Computed values

ilmenite CdSnO3 (R-3) (+2.4% biaxial strain in the (10-10) plane) was studied in DFT (LDA), where its strain energy E_s equals 9.538 meV per atom and its mean in-plane stress σ_∥ (positive = tensile) equals 4.882 GPa.
Au2NiIn (I-4m2) was studied in r2SCAN+rVV10, where its D(E) averaged from about 0.2 eV below to about 0.2 eV above E_F equals 0.442 states/eV per atom and its Fermi-surface average of v_F equals 7.097 10⁵ m/s.
Pb4STe3 (C2/m) (-0.75% uniaxial strain along [010]) was studied in DFT (r2SCAN), where its atomic volume equals 32.5 Å³ per atom.
In experiments on unstrained MgAl2O4 (Fd-3m), the volume is 9.42 Å³/atom (diffraction). Within PET-OMAD-S (machine-learned potential), calcium titanate-type MgAl2O4 (+0.75% uniaxial strain along [100]) is found to have an atomic volume of 8.6 Å³ per atom.
HfMoSe2Te2 (P-6m2) was studied in rVV10, where its density equals 7.405 g/cm³, its average distance from each atom to its closest neighbor equals 2.755 Å, its unit-cell parameter a equals 3.596 Å, its c equals 13.77 Å and its ⟨d⟩ from the Hf site to its 6 NNs equals 2.881 Å.
Within DFT (r2SCAN), InAl2P3 (P3m1) (at 3 GPa) is found to have a unit-cell parameter a of 3.922 Å, a c of 9.635 Å, a density of 3.386 g/cm³, an average distance from each atom to its closest neighbor of 2.365 Å, a minimum first-shell coordination distance d_min of P of 2.326 Å and a first-shell P bond distance (max.) of 2.522 Å.
Within hybrid DFT (HSE06), Ca2AuN (R3m) (remark: doubtful: it includes the strain energy of another functional's geometry) is found to have a heat of formation of -0.73 eV per atom.
Ag2GaBTe3Se (P1) was studied in PET-OMAD-S+D3(BJ) (machine-learned potential), where its atomic volume equals 24.4 Å³ per atom.
Pd3CuAg2O6 (P2/m) was studied in DFT (r2SCAN), where its ⟨d⟩ from the Cu site to its 4 NNs equals 1.919 Å.
Experiment gives Ga2Al3N5 (alloy, P63mc) a band gap of 5.0 eV (film, 10 K, band-edge photoluminescence peak). Within evGW0@r2SCAN, Ga2Al3N5 (R3m) (-3.6% biaxial strain in the (0001) plane) is found to have a calculated minimum direct band gap of 4.795 eV.
BaTiNiAs2 (I-4m2) was studied in PBEsol+DMFT, where its largest long-lived d-shell local moment in the paramagnetic state equals 0.066 Bohr magnetons and its largest instantaneous d-shell magnetic moment equals 1.609 Bohr magnetons.
Within DFT-PBEsol, Cu2NiSiO4 (P2/m) (-1.6% uniaxial strain along [001]) is found to have a highest spin moment of any atom of 1.510 Bohr magnetons, a strain energy E_s of 2.200 meV per atom and a σ_uniaxial (tensile > 0) of -4.330 GPa.
Within MACE-MPA-0 (machine-learned potential), LaAs2O4Br (P4/mmm) is found to have a lowest ω_opt(Γ) (< 0 if imaginary) of -263.3 cm-1.
MgZnGeSeS3 (P1) was studied in DFT (r2SCAN) (remark: doubtful), where its harmonic mean of the directional hole effective masses equals 0.560 m_e.
SnHgS2 (C2) was studied in hybrid DFT (HSE06), where its calculated minimum direct band gap equals 1.226 eV and its harmonic mean of the directional hole effective masses equals 0.383 m_e.
Within DFT-PBEsol, LaAgCdP2 (P3m1) (remark: doubtful) is found to have an ε(0) of 26.8.
Within DFT (r2SCAN), Ba4PIBr4 (Cm) (remark: doubtful) is found to have a harmonic mean of the directional hole effective masses of 3.073 m_e.
Within DFT-PBEsol, PbGe2Si2 (Imm2) is found to have a lowest ω_opt(Γ) (< 0 if imaginary) of 32.18 cm-1.
LuZrTi2P2 (I4mm) (+1.5% biaxial strain in the (001) plane) was studied in DFT-PBEsol, where its calculated band gap equals 0.00 eV.
Si2Ge3C (Imm2) was studied in SevenNet-l3i5 (machine-learned potential) (remark: doubtful: it relaxed to a cell whose proportions differ from the given one's by over 8%), where its atomic volume equals 18.2 Å³ per atom.
Pb4CdSTe4 (R-3m) (at 6 GPa) was studied in DFT-PBEsol, where its lowest ω_opt(Γ) (< 0 if imaginary) equals 40.11 cm-1.
Within hybrid DFT (HSE06), tI16-B2CO is found to have a calculated band gap of 4.22 eV.
LuSnSbO6 (P312) was studied in vdW-DF2, where its B_0 equals 134 GPa.
KTlPb2Cl6 (R3) was studied in WC, where its calculated band gap equals 2.93 eV.